## Cu₄Ni₄Sr₃ (#121)
optB88-vdW results
N(E) within ~0.4 eV of EF: 0.735 states/eV per atom

## Sn7Si5 (Pm), Mn substituting for Si (site 4 of 5), 1 in 10
r²SCAN results
unit cell dimension a: 7.483 angstrom
unit cell dimension b: 4.304 angstrom
unit-cell edge length c: 10.62 angstrom
doped-site bond distance d_avg, averaged over the 4 nearest neighbours: 2.612 angstrom
relative change in volume per atom: 0.664 %

## Ge₂Hf₃ (#127), Au_Hf (6-fold site), sublattice concentration 1/18
OFR2 results
remark: doubtful: it includes the strain energy of another functional's geometry
substitutional energy: 2.48 eV

## SrCa3Au4 (P4/mmm), neutral Ca vacancy (site 1 of 3), 32-atom cell
HSE results
N(E) within ~0.4 eV of EF: 0.533 states/eV per atom

## WMoSeTe3 (Pm)
r²SCAN+D3(BJ) results
N(E) within ~0.4 eV of EF: 0.254 states/eV per atom

## S₃Ti, Ti_S× (3-fold site) in a sheet, 32-atom simulation cell
GGA-PBEsol results
remark: doubtful
electron affinity: 4.86 eV

## AlCuGa (1 0 0) (#129), 4.1 Å thick film
GGA-PBEsol results
surface energy γ: 1.22 J m-2

## M'-type GdO₄Ta, Cr_Ta, sublattice concentration 1/4
r²SCAN results
remark: doubtful: it includes the strain energy of another functional's geometry
substitutional energy: 5.35 eV

## zircon LuO₄V, Ru_V, sublattice concentration 1/6
r²SCAN+D3(BJ) results
calculated largest eigenvalue gap in the neighborhood of the Fermi level: 1.384 eV
calculated gap between the highest occupied and lowest unoccupied levels: 0.228 eV
experiment: LuO4V (I41/amd): optical gap 3.76 eV (at an unstated temperature, by optical absorption, on a single crystal)

## Al₃Ca₂Pd (#166), V_Al×, 24-atom simulation cell
HSEsol results
N(E) within ~0.4 eV of EF: 0.395 states/eV per atom

## CFe₂Sn₂Y₂ (#12)
HSE results
N(E) within ~0.4 eV of EF: 0.378 states/eV per atom

## MgCu2SbS4 (I-42m), neutral Sb-on-Mg antisite, 32-atom cell
r²SCAN+D3(BJ)+SOC results
N(E) within ~0.4 eV of EF: 0.313 states/eV per atom